LDA predicts that the (100) face of silver monochloride in P4_2/mnm, No. 136 (10.6 Å slab) has a γ_surf of 0.0 J m-2.
PBEsol predicts that the neutral V_Ag defect in AgLa4Mg3 in P4/mmm, No. 123 (32-atom host supercell) has an electronic DOS in a window of about ±0.4 eV centered on the Fermi energy of 1.079 states/eV per atom.
HISS predicts that the (10-11) surface of RaAs2O6 in P-31m (3.5 Å film) has a calculated minimum vertical band gap of 6.380 eV.
mTASK gives the neutral V_P defect (6-fold site) in Ni6ScP4 in P-6m2, No. 187 (33-atom host supercell) an electronic DOS in a window of about ±0.4 eV centered on the Fermi energy of 0.467 states/eV per atom.
r2SCAN gives Pd4NiAlP in P4/mmm an electronic DOS in a window of about ±0.4 eV centered on the Fermi energy of 0.245 states/eV per atom.
HLE17 gives the (100) surface of AgBGeO4 in I-4 (4.9 Å film) an EA of 3.8 eV.
LDA gives Al3ZnCu4 in Pmma, No. 51 an electronic DOS in a window of about ±0.4 eV centered on the Fermi energy of 0.203 states/eV per atom.
PBEsol predicts that Al3GaP2As2 in P-4m2, No. 115 has a cell parameter a of 3.938 Å and a lattice parameter c of 11.13 Å.
r2SCAN gives the (101) face of Sn4AuPt in P4/mmm, No. 123 (3.8 Å slab) an average distance from each atom to its closest neighbor of 2.772 Å, a z_max − z_min of the slab's atomic positions of 1.899 Å and a minimum distance between any two atoms of 2.726 Å.
PBEsol predicts that ZnCdMg2Se4 in Cm, No. 8 has a transverse elastic wave velocity in the polycrystal of 1.946 km s⁻¹ and a Debye characteristic temperature from elastic data of 221.1 K.
r2SCAN predicts that the Si_Ga defect in GaGeO3 in P-31m, No. 162 (1/6 substitution) has a substitution energy of 0.0 eV.
PBEsol+SOC predicts that IrFe7 in I4/mmm, No. 139 has a magnetic moment of 2.3 μB per atom.
B1WC gives W substituting for Si in K2NiF4-type Ca2SiO4 in I4/mmm (1 in 5) a calculated largest Eg near the Fermi energy of 2.872 eV, a calculated highest occupied to lowest unoccupied eigenvalue gap of 0.000 eV, a total magnetization of the cell of 2 μ_B and a max. atomic spin moment ms of 1.401 μ_B.
GAM predicts that the neutral Rh_Bi defect in BiRh2MgO6 in R3, No. 146 (supercell size: 40 atoms, reference: pure elements) (remark: doubtful: it includes the strain energy of another functional's geometry) has a formation energy E_f of 1.0 eV.
LDA gives Zn2Hg2SeTe3 in Pm, No. 6 a calculated highest occupied to lowest unoccupied eigenvalue gap of 0.000 eV.
r2SCAN gives a neutral Au vacancy in SrAuSi in P63/mmc (24-atom cell, from the pure elements) a formation energy E_f of 2.4 eV.
mBEEF predicts that Ga3RuY3Ge2 in P31m, No. 157 has an electronic DOS in a window of about ±0.4 eV centered on the Fermi energy of 0.322 states/eV per atom.
LDA predicts that the neutral Sr_Cs defect in Bi2MgSrCs2 in P-4m2, No. 115 (supercell size: 24 atoms, reference: pure elements) (remark: doubtful: it includes the strain energy of another functional's geometry) has a formation energy E_f of 0.7 eV.
PET-OMat-S (machine-learned potential) predicts that Zr3HfCN3 in P4mm, No. 99 has an E_f of -1.6 eV/atom.
PBEsol predicts that the (100) surface of CaMgGa3 in I-4m2 (6.3 Å film) (remark: doubtful: the cells may differ in a second way, such as a distortion that only some of them made, so their differences needn't come from the stated change) has an electronic DOS in a window of about ±0.2 eV centered on the Fermi energy of 0.671 states/eV per atom.
r²SCAN+SOC gives Hf substituting for Y (next to 3 N) in Y8CN3 in R-3m (1 in 32) a substitution energy of 0.5 eV.
HSE06 predicts that the Se_S defect in CuBS2 in I-42d, No. 122 (1/16 substitution) has a calculated largest Eg near the Fermi energy of 2.742 eV and a calculated highest occupied to lowest unoccupied eigenvalue gap of 2.742 eV. As measured, undoped CuBS2 (I-42d) has a band gap of 3.61 eV (powder, UV-Vis diffuse reflectance).
r2SCAN gives the neutral V_Ti defect in TaTiBa2O6 in Fm-3m, No. 225 (supercell size: 40 atoms, reference: pure elements) a formation energy E_f of 5.2 eV.
r²SCAN+rVV10 predicts that the (100) face of AlCr2B2 MAB phase (4.4 Å slab) has an electronic DOS in a window of about ±0.2 eV centered on the Fermi energy of 0.532 states/eV per atom, a spin polarisation in the vicinity of the Fermi level of 44.02 % and a max. atomic spin moment ms of 2.450 μ_B.
HSE06 predicts that Fe2NbBa3O9 in P-3m1, No. 164 (remark: doubtful: the average over energy may be far from the value at the Fermi level itself, and can even change the other way) has an electronic DOS in a window of about ±0.4 eV centered on the Fermi energy of 0.096 states/eV per atom and a spin polarisation in the vicinity of the Fermi level of 100 %.
PBEsol predicts that the (100) face of Ru2Mg2P in P4/mbm, No. 127 (12.0 Å slab) has a γ_surf of 2.1 J m-2.
r2SCAN predicts that the (100) face of GaPdRuZr in I-4m2, No. 119 (4.2 Å slab) has a γ_surf of 1.7 J m-2.
r2SCAN predicts that the neutral Co_Cu defect in Cu2CoZr in I4/mmm, No. 139 (36-atom host supercell) has an electronic DOS in a window of about ±0.4 eV centered on the Fermi energy of 0.369 states/eV per atom.
PBEsol predicts that the neutral V_Sb defect (site 3 of 4) in Al3In3P2Sb4 in P1, No. 1 (supercell size: 24 atoms, reference: pure elements) has a formation energy E_f of 1.8 eV.
SevenNet-l3i5 (machine-learned potential) predicts that Sn2GaFe5 in Cmmm, No. 65 (remark: doubtful: it relaxed to a cell whose proportions differ from the given one's by over 8%) has a mean atomic volume of 14 Å³/atom.
PBEsol gives the neutral Al_Y defect (6-fold site) in Al2Y3 in P4/mbm, No. 127 (30-atom host supercell) an electronic DOS in a window of about ±0.4 eV centered on the Fermi energy of 1.167 states/eV per atom.
HSE06 gives the (10-11) surface of Co2Cu2Al in R-3m (6.6 Å film) an electronic DOS in a window of about ±0.2 eV centered on the Fermi energy of 0.248 states/eV per atom, a spin polarisation in the vicinity of the Fermi level of 4.47 % and a max. atomic spin moment ms of 1.940 μ_B.